Computed values

DFT-HSE06 predicts that Ba2CaMgAl2F14 (space group C2/c) has a calculated band gap of 9.8 eV.
DFT-r2SCAN predicts that CdGa2SiAs4 (space group I-42m) has a calculated band gap of 0.8 eV.
DFT-HSE06 predicts that SrS2 (space group I4/mcm) has a calculated band gap of 2.4 eV. Measurements on SrS2 (C2/c) find a band gap of 2.47 eV (nanostructure, diffuse reflectance).
r²SCAN+rVV10 gives In3AlSb4 (space group P-43m) a calculated band gap of 0.6 eV.